Within SCAN+rVV10, Cs₅AuO₂Te (space group P4/mmm) (-0.75% uniaxial strain along [001]) is found to have an onset of the high-absorption region (α ≥ 10/μm) of 2.619 eV, a reflectivity at 589 nm of 13.48 %, a refractive index at a wavelength of 589 nm of 2.160, an imaginary refractive index (589 nm) of 0.013, a refractive index at a wavelength of 193 nm of 1.455 and an imaginary refractive index (193 nm) of 0.987.
As measured, PbTiO3 (tetragonal, P4mm) has a refractive index of 2.75 (at 589 nm). Within sX-LDA, cubic PbTiO₃ is found to have an onset of the high-absorption region (α ≥ 10/μm) of 4.093 eV, a reflectivity at 589 nm of 19.36 %, a refractive index at a wavelength of 589 nm of 2.571, an imaginary refractive index (589 nm) of 0.000, a refractive index at a wavelength of 193 nm of 2.497 and an imaginary refractive index (193 nm) of 1.590.
YInCu₂Te₄ (space group P2/m) was studied in HSE06, where its onset of the high-absorption region (α ≥ 10/μm) equals 1.740 eV, its reflectivity at 589 nm equals 36.80 %, its refractive index at a wavelength of 589 nm equals 3.905, its imaginary refractive index (589 nm) equals 0.810, its refractive index at a wavelength of 193 nm equals 1.660 and its imaginary refractive index (193 nm) equals 2.203.
LiAgCrO₄ (space group I4̄) was studied in RS-DDH, where its onset of the high-absorption region (α ≥ 10/μm) equals 4.101 eV, its reflectivity at 589 nm equals 12.14 %, its refractive index at a wavelength of 589 nm equals 2.070, its imaginary refractive index (589 nm) equals 0.000, its refractive index at a wavelength of 193 nm equals 1.977 and its imaginary refractive index (193 nm) equals 1.070.
K₂MgCl₂I₂ (space group I4/mmm) (at 2 GPa) was studied in LDA, where its onset of the high-absorption region (α ≥ 10/μm) equals 5.080 eV, its reflectivity at 589 nm equals 11.84 %, its refractive index at a wavelength of 589 nm equals 2.049, its imaginary refractive index (589 nm) equals 0.000, its refractive index at a wavelength of 193 nm equals 2.675 and its imaginary refractive index (193 nm) equals 1.655.
As measured, BiOBr (layered BiOBr, P4/nmm) has a refractive index of 2.2 (nanostructure, at 1550 nm, in the basal plane, spectral ellipsometry). Within rev-vdW-DF2, tetragonal BiOBr (space group P4/nmm) (-4.5% biaxial strain in the (001) plane) is found to have an onset of the high-absorption region (α ≥ 10/μm) of 3.555 eV, a reflectivity at 589 nm of 23.20 %, a refractive index at a wavelength of 589 nm of 2.859, an imaginary refractive index (589 nm) of 0.000, a refractive index at a wavelength of 193 nm of 1.705 and an imaginary refractive index (193 nm) of 2.233.
Within OFR2, BiSeBr (space group P3m1) is found to have an onset of the high-absorption region (α ≥ 10/μm) of 2.356 eV, a reflectivity at 589 nm of 34.23 %, a refractive index at a wavelength of 589 nm of 3.793, an imaginary refractive index (589 nm) of 0.307, a refractive index at a wavelength of 193 nm of 0.625 and an imaginary refractive index (193 nm) of 1.474.
TlAlPo₂ (space group I4/mcm) (+4.5% biaxial strain in the (001) plane) was studied in HSEsol, where its onset of the high-absorption region (α ≥ 10/μm) equals 1.806 eV, its reflectivity at 589 nm equals 36.30 %, its refractive index at a wavelength of 589 nm equals 3.920, its imaginary refractive index (589 nm) equals 0.640, its refractive index at a wavelength of 193 nm equals 1.272 and its imaginary refractive index (193 nm) equals 2.237.
Pd₂Se₃ (space group Cmcm) was studied in B3PW91, where its onset of the high-absorption region (α ≥ 10/μm) equals 2.049 eV, its reflectivity at 589 nm equals 39.62 %, its refractive index at a wavelength of 589 nm equals 4.317, its imaginary refractive index (589 nm) equals 0.570, its refractive index at a wavelength of 193 nm equals 1.920 and its imaginary refractive index (193 nm) equals 1.588.
HfSe3 (space group P21/m) (-1% biaxial strain in the (001) plane) was studied in TASK, where its onset of the high-absorption region (α ≥ 10/μm) equals 2.148 eV, its reflectivity at 589 nm equals 31.53 %, its refractive index at a wavelength of 589 nm equals 3.513, its imaginary refractive index (589 nm) equals 0.396, its refractive index at a wavelength of 193 nm equals 2.295 and its imaginary refractive index (193 nm) equals 1.674.
In the lab, Al2SiO5 (Pnma) shows a refractive index of 1.66 (sillimanite, at 589 nm, average over directions). Within HSE06, sillimanite (Al2SiO5) (space group Pnma) is found to have an onset of the high-absorption region (α ≥ 10/μm) of 8.590 eV, a reflectivity at 589 nm of 5.345 %, a refractive index at a wavelength of 589 nm of 1.601, an imaginary refractive index (589 nm) of 0.000, a refractive index at a wavelength of 193 nm of 1.728 and an imaginary refractive index (193 nm) of 0.000.
Within PBEsol, SnGeO4 (space group I-4) is found to have an onset of the high-absorption region (α ≥ 10/μm) of 3.516 eV, a reflectivity at 589 nm of 9.245 %, a refractive index at a wavelength of 589 nm of 1.874, an imaginary refractive index (589 nm) of 0.000, a refractive index at a wavelength of 193 nm of 1.744 and an imaginary refractive index (193 nm) of 0.271.